[r2SCAN0] ZrSe3 in P21/m: computed minimum direct energy gap = 2.29 eV
[revPBE+D3] Be3Mn4Si3O12S in No. 218 (remark: D3 may have made this false): mean atomic volume = 12 A^3/atom [experimental value: volume 12.14 Å³/atom (diffraction)]
[r2SCAN+rVV10] α-Bi2Se3: unit-cell parameter a = 4.144 Å, cell length c = 29.347 Å [experimental value: a = 4.14, c = 28.6 Å (Sb2Te3 type)]
[BLYP] pyrite-type PtSb2 in Pa-3: unit-cell parameter a = 6.708 Å [experimental value: a = 6.43 Å (powder X-ray diffraction with silicon standard)]
[PBE0] cubic BaSnO3: unit-cell parameter a = 4.121 Å [experimental value: a = 4.116 Å (cubic)]
[r2SCAN meta-GGA] BaMn2Sb2 in No. 139: P-wave velocity = 3.43 km s⁻¹, transverse speed of sound = 1.90 km s⁻¹, Debye temperature θD = 205 K [experimental value: Debye temperature 202 K (tetragonal ThCr2Si2-type, calorimetric, heat capacity)]
[HSE06+D3] tetragonal Heusler Rh2FeSn: formation energy = -0.7 eV/atom
[vdW-DF-cx] cubic Laves phase LaRh2: unit-cell parameter a = 7.591 Å [experimental value: a = 7.64 Å (C15 Cu2Mg type)]
[B3LYP] Nb2AlC MAX phase in P63/mmc: Debye temperature θD = 573 K [experimental value: Debye temperature 577 K (polycrystal, from elastic constants, ultrasonic speeds of sound)]
[r2SCAN+rVV10, corrected for spin-orbit coupling] YNiSb in No. 216: computed Eg = 0.4 eV
[G0W0 and the Bethe-Salpeter equation, for the lowest exciton, which may be dark or indirect] beta-NaFeO2-type LiGaS2, r2SCAN-optimized structure: computed optical gap E_opt = 4.64 eV [experimental value: band gap 4.15 eV]
[optB88-vdW] rock-salt TiN in No. 225: mean atomic volume = 10 A^3/atom [experimental value: volume 9.51 Å³/atom (diffraction)]
[r2SCAN meta-GGA] gamma′-Fe4N in No. 221: mean atomic volume = 11 A^3/atom [experimental value: Fe4N (P-43m): volume 10.89 Å³/atom (diffraction)]
[optB88-vdW] marcasite-type RuAs2 in Pnnm: formation energy = -0.4 eV/atom
[HSEsol] Ta2NiS5 in Cmcm: unit-cell parameter a = 3.392 Å, lattice parameter b = 12.620 Å, cell length c = 15.001 Å [experimental value: a = 3.415, b = 12.146, c = 15.097 Å (orthorhombic, earlier experimental structure determination, on the paper's own axes)]
[BLYP] pyrite-type NiS2 in Pa-3: mean atomic volume = 16 A^3/atom [experimental value: volume 15.33 Å³/atom (diffraction)]
[r2SCAN meta-GGA] ThOTe in No. 129 (remark: it relaxed far from the starting structure): cell length c = 8.962 Å [experimental value: a = 4.11, c = 7.52 Å]
[DFT (PBEsol)] PtAs2 in Pa-3: second-order elastic constant C33 = 326 GPa, second-order elastic constant C44 = 74.0 GPa, second-order elastic constant C66 = 74.0 GPa
[HSE06, corrected for spin-orbit coupling] lillianite Pb3Bi2S6 (remark: it relaxed far from the starting structure): computed minimum direct energy gap = 0.49 eV
[rVV10] scheelite CaWO4: computed minimum direct energy gap = 3.95 eV
[r2SCANh] marcasite-type FeSe2 in Pnnm: bulk modulus B0 = 117 GPa [experimental value: bulk modulus 114.1 GPa (marcasite type (ferroselite), single crystal, 298 K, third-order Birch-Murnaghan fit, pressure derivative fixed at 4.6, X-ray diffraction under pressure)]
[B3LYP] scheelite-type BaMoO4 (remark: the highest polar mode's): transverse optical phonon frequency at the Γ point = 811 cm⁻¹
[revPBE+D3] rock-salt AgBr (remark: without LO-TO splitting): highest optical phonon frequency at Γ = 94 cm⁻¹ [experimental value: highest zone-centre phonon 85 cm⁻¹ (25 K, far-infrared reflection)]
[HSE06 hybrid DFT] Ca2InNbO6 in P21/c: optical dielectric constant = 4.12
[LC-ωPBE] BaV2O6·H2O in P212121, on the r2SCAN structure: computed minimum direct energy gap = 10.34 eV
[BEEF-vdW] C14 TiCr2 in No. 194: net magnetization = 0.0 μB/atom
[RPA] AlB2-type HfB2, r2SCAN-optimized structure: formation energy = -1.0 eV/atom [experimental value: formation enthalpy -80 kcal/mol (298 K)]
[revTPSS] FeB-type TiSi: formation energy = -0.9 eV/atom [experimental value: formation enthalpy -164.6 kJ/mol, or -0.853 eV/atom (298 K)]
[DFT-LDA] EuZn2P2 in No. 164: net magnetization = 1.4 μB/atom [experimental value: saturation moment per atom 1.4 μB (trigonal anti-La2O3 (CaAl2Si2) type, single crystal, in a saturating field, magnetisation versus field)]
[vdW-DF3-opt2] Ba2YInSe5 in No. 36: unit-cell parameter a = 4.266 Å, lattice parameter b = 18.719 Å, cell length c = 13.253 Å [experimental value: a = 4.252, b = 18.74, c = 13.271 Å (153 K, diffraction, on the paper's own axes)]
[DFT (PBE)] tetragonal GdC2: Gd spin moment = 6.82 Bohr magnetons
[r2SCAN+rVV10] Na2ZnSn2S6 in No. 43: mean atomic volume = 25 A^3/atom [experimental value: volume 25.28 Å³/atom (293 K, diffraction)]